SCAN gives orthorhombic MgScB4 (No. 47) a density of states within about 0.2 eV of the Fermi level of 0.181 states/eV per atom.
PBE+U gives orthorhombic Gd2ReC2 (No. 62) a largest spin moment on one atom of 6.930 μB.
DFT (PBEsol) gives orthorhombic TaSiCSn (No. 25) a density of 8.525 g/cm³, a mean distance to the nearest neighbour of 2.131 Å, a lattice constant a of 2.957 Å, a lattice constant b of 3.064 Å, a lattice constant c of 7.305 Å and a mean distance from the Ta site to its 4 nearest neighbours of 2.787 Å.
PBE+rVV10L predicts that cubic SrRuO3 has a density of states within about 0.2 eV of the Fermi level of 0.460 states/eV per atom, a spin polarisation near the Fermi level of -1.25 % and a largest spin moment on one atom of 1.245 μB. Experimentally, SrRuO3 (Pnma) has an ordered moment of 1.4 μB (for Ru, neutron powder diffraction).
rSCAN predicts that rhombohedral Nb3V3Sn2 (No. 155) (remark: doubtful: it includes the strain energy of another functional's geometry) has a formation energy of -0.1 eV per atom.
DFT (PBE) predicts that CaAl2Si2 (P-3m1) has a lattice constant a of 4.158 Å, a lattice constant c of 7.083 Å, a density of 2.352 g/cm³, a mean distance to the nearest neighbour of 2.620 Å, a shortest distance from Si to its first shell of neighbours of 2.515 Å and a longest distance from Si to its first shell of neighbours of 2.597 Å. When CaAl2Si2 (P-3m1) is measured, a = 4.137, c = 7.131 Å (trigonal CaAl2Si2-type, 298 K, single crystal X-ray diffraction).
DFT (PBE) predicts that wurtzite MgO (P63mc) (+1.5% biaxial strain in the (0001) plane) has a strain normal to the (0001) plane of -2.559 %.
PBE+U gives trirutile FeTa2O6 a magnetic moment of 0.4 μB per atom.
DFT (PBE) gives monoclinic MgZn6O7 (No. 8) ((001) biaxial strain, ε = +1.5%) a lattice constant a of 11.01 Å, a lattice constant b of 3.325 Å, a lattice constant c of 9.586 Å, a density of 5.021 g/cm³, a mean distance to the nearest neighbour of 2.004 Å and a shortest distance from O to its first shell of neighbours of 1.990 Å.
PET-OMAD-S (machine-learned potential) gives trigonal Si3Ge2Sn (No. 156) a formation energy of 0.1 eV per atom.
DFT (PBEsol) predicts that D03 Fe3Ga has a volume of 11 Å³ per atom. Experiment gives Fe3Ga (Pm-3m) a volume of 12.45 Å³/atom (diffraction).
DFT (r2SCAN) gives hexagonal SnGe (No. 194) (at p = 4 GPa) a volume of 23 Å³ per atom.
LAK predicts that rhombohedral AgAu3Se2 (No. 166) (remark: doubtful: it includes the strain energy of another functional's geometry) has a formation energy of 0.1 eV per atom.
DFT (PBE) gives rhombohedral CuNbWO6 (No. 146) a volume of 12 Å³ per atom.
DFT (PBEsol) predicts that trigonal SnO2 (No. 154) (remark: without LO-TO splitting) has a highest zone-center phonon of 752 cm⁻¹. In experiments on SnO2 (rutile, P42/mnm), the highest zone-centre phonon is 776 cm⁻¹ (single crystal, B2g, Raman).
rev-vdW-DF2 gives trigonal Hf3Se4Te2 (No. 164) (in the Pt3Se4Te2 lattice) a mean distance to the nearest neighbour of 2.649 Å and a mean distance from the Hf site to its 6 nearest neighbours of 2.674 Å.
DFT (PBEsol) gives orthorhombic Sr2ZrSnO6 (No. 38) an electron effective mass of 0.32 electron masses.
DFT (r2SCAN) gives monoclinic Hf2Zr3O10 (No. 12) a shortest distance from Zr to its first shell of neighbours of 2.197 Å and a longest distance from Zr to its first shell of neighbours of 2.206 Å.
DFT (PBEsol) predicts that monoclinic CdZnW2O8 (No. 3) ((100) biaxial strain, ε = +3%) has a lattice constant a of 4.694 Å, a lattice constant b of 6.018 Å, a lattice constant c of 5.155 Å, a density of 7.683 g/cm³, a mean distance to the nearest neighbour of 1.903 Å and a shortest distance from O to its first shell of neighbours of 1.798 Å.
MACE-MPA-0+D3(BJ) (machine-learned potential) predicts that orthorhombic BaSnHf2O6 (No. 38) (uniaxial ε_[100] = +1.5%, ε_⊥ = 0) has an energy relative to the unstrained cell of 2.980 meV/atom and a uniaxial stress, positive in tension of 4.277 GPa.
revTPSS gives monoclinic W3Mo2Si10 (No. 12) (remark: doubtful: it includes the strain energy of another functional's geometry) a formation energy of -0.6 eV per atom.
DFT (PBEsol) predicts that Sc5Nb (Pmm2) has a density of states within about 0.2 eV of the Fermi level of 1.431 states/eV per atom.
DFT (PBEsol) gives SrAgOF (P4/nmm) a theoretical band gap of 0.3 eV.
DFT-LDA predicts that orthorhombic Ti2N2O (No. 36) (remark: doubtful) has a hole mass (harmonic mean over directions) of 1.880 m_e.